WC run on AuInPd2 (P4/mmm, #123) finished: cell volume per atom = 16.5 Å³/atom
r2SCAN meta-GGA run on LuBiO3 (R3c) finished: cell volume per atom = 15.2 Å³/atom
r2SCAN meta-GGA run on CGeSn8 (R3m, #160), pressure: 1.5 GPa finished: cell volume per atom = 29.3 Å³/atom
GGA-PBEsol run on CmS2 (P2_1/m, #11), uniaxial strain ∥ [001]: -1.6% finished: cell volume per atom = 19.4 Å³/atom
MACE-MPA-0+D3(BJ) (machine-learned potential) run on W2S2SeTe (P3m1), -1% biaxial strain in the (0001) plane finished: cell volume per atom = 19.9 Å³/atom
GGA-PBEsol run on Ge3MoNb4 (I4/mcm, #140) finished: cell volume per atom = 16.0 Å³/atom
GGA-PBEsol run on Sc3CoRh2Pt6 (C2/m) finished: cell volume per atom = 14.9 Å³/atom
HSE06 hybrid DFT run on Sn4Si3Ge (P3m1), -0.75% biaxial strain in the (0001) plane finished: cell volume per atom = 27.0 Å³/atom
GGA-PBEsol run on Ir3La4Zn (Pmm2, #25), uniaxial strain ∥ [100]: +4.5% finished: cell volume per atom = 24.0 Å³/atom
GGA-PBEsol run on Au3Ca2Ga4Ni (P-4m2, #115), (100) in-plane biaxial strain of +3.6% finished: cell volume per atom = 19.2 Å³/atom
OFR2 run on HfW3C2N2 (R-3m) finished: cell volume per atom = 10.7 Å³/atom
r2SCAN meta-GGA run on Cu2CdGeS2Te2 (C2) finished: cell volume per atom = 24.1 Å³/atom
GGA-PBEsol run on Pb2S3Sn (Pmmn, #59) finished: cell volume per atom = 25.0 Å³/atom
r2SCAN meta-GGA run on HfMg3Ni6Ti2 (Cmmm, #65) finished: cell volume per atom = 14.3 Å³/atom
r2SCAN meta-GGA run on AlCuSe4Sn (Imma, #74) finished: cell volume per atom = 22.3 Å³/atom
PET-OMat-S (machine-learned potential) run on Ba2BiI (P4/mmm, #123) finished: cell volume per atom = 46.5 Å³/atom
PET-MAD-S 1.6 (machine-learned potential) run on ClF3K2Pd (Amm2, #38) finished: cell volume per atom = 19.7 Å³/atom
vdW-DF run on LiNaO2Zn (P3m1, #156), uniaxial strain ∥ [0001]: -1.2% finished: cell volume per atom = 11.5 Å³/atom
DFT-LDA run on hexagonal boron nitride, uniaxial strain ∥ [1-100]: -1.2% finished: cell volume per atom = 8.7 Å³/atom [experimental value: unstrained BN (P63/mmc): volume 9.04 Å³/atom (diffraction)]
GGA-PBEsol run on Ag3La2Pd (Pmm2, #25) finished: cell volume per atom = 23.1 Å³/atom
r2SCAN meta-GGA run on CaO10SrTi4 (P1, #1), (100) in-plane biaxial strain of -2% finished: cell volume per atom = 12.7 Å³/atom
PET-OMAD-S (machine-learned potential) run on Ca2Ag (P-62m) finished: cell volume per atom = 29.2 Å³/atom
HSE06 hybrid DFT run on GeMo3Si5 (C2, #5) finished: cell volume per atom = 13.4 Å³/atom
GGA-PBEsol run on Ti3GeSi5 (I4mm) finished: cell volume per atom = 14.3 Å³/atom